Computed values

When Pb2ZrTiO6 [Pmm2, No. 25] is calculated with DFT-PBEsol (remark: doubtful), the average electron effective mass is 0.98 m0.

When Pd3GaBiS2 [R-3m, No. 166] (-1.5% equibiaxial strain in (10-10)) is calculated with DFT-PBE, the c is 14.31 Å, the theoretical density is 8.195 g/cm3, the average distance from each atom to its closest neighbor is 2.523 Å, the smallest first-neighbour distance of bismuth is 2.890 Å, the d_max from Bi to its first coordination shell is 2.914 Å and the ε_⊥ (normal to the (10-10) plane) is 1.768 %.

When Si2CGe [R3m, No. 160] (uniaxially strained by +3% along [0001], zero transverse strain) is calculated with DFT-PBE, the average distance from each atom to its closest neighbor is 2.066 Å, the smallest first-neighbour distance of germanium is 2.321 Å and the d_max from Ge to its first coordination shell is 2.465 Å.

When ordered WSe0.25S1.75 [R3m, No. 160] (-1% equibiaxial strain in (0001)) is calculated with SevenNet-l3i5+D3(BJ) (machine-learned potential), the V/N is 17.3 A^3/atom.

We ran MACE-MPA-0 (machine-learned potential) on ScHf4AlN2 [P-6m2, No. 187] and found that its bulk modulus K is 130 GPa.

When RuWO5 [I4mm] is calculated with PET-OMat-S (machine-learned potential), the V/N is 17.5 A^3/atom.

When AgBSi [P63/mmc, No. 194] is calculated with rSCAN (remark: doubtful: it includes the strain energy of another functional's geometry), the E_f is 0.42 eV per atom.

When RuCoSi4 [R-3m, No. 166] is calculated with DFT-PBEsol, the V/N is 13.6 A^3/atom.

We ran PW91 on wurtzite InN [P63mc] (+1% biaxial strain in the (11-20) plane) and found that its lowest q = 0 optical phonon frequency ν_opt (minus sign if imaginary) is 77.16 cm^-1.

When InP (F-43m) is measured, the volume is 25.41 Å³/atom (diffraction). When wurtzite InP [P63mc] is calculated with Vashishta (force field), the V/N is 25.8 A^3/atom.

When ordered AlP0.25As0.75 [Amm2, No. 38] is calculated with PET-MAD-S 1.6 (machine-learned potential), the lowest q = 0 optical phonon frequency ν_opt (minus sign if imaginary) is 75.34 cm^-1.

When AgLaO2 [R-3m, No. 166] (at the lattice parameters of KLaO2) is calculated with DFT (LDA), the average distance from each atom to its closest neighbor is 2.522 Å and the average of the 6 shortest interatomic distances from the Ag site is 2.790 Å.

Experimentally, unstrained CdS (sphalerite, F-43m) has a band gap of 2.42 eV (298 K). When zinc-blende CdS (+4.5% [001]/[110] shear strain) is calculated with PBE+D3, the computed energy gap is 1.17 eV.

We ran GW (G0W0 from PBEsol) on In4Se3S [P3m1] and found that its computed smallest valence-to-conduction band gap at the same k-point is 1.073 eV.

In experiments on MnRhCoSn (F-43m) at ambient pressure, a = 6.149 Å (powder XRD). When MnRhCoSn [F-43m] (at 15 GPa) is calculated with DFT-PBEsol, the a-axis length is 5.944 Å, the theoretical density is 10.61 g/cm3, the average distance from each atom to its closest neighbor is 2.574 Å and the average of the 8 shortest interatomic distances from the Co site is 2.574 Å.

We ran rev-vdW-DF2 on GeBi2Sb2Te7 [P-3m1, No. 164] and found that its computed smallest valence-to-conduction band gap at the same k-point is 0.260 eV.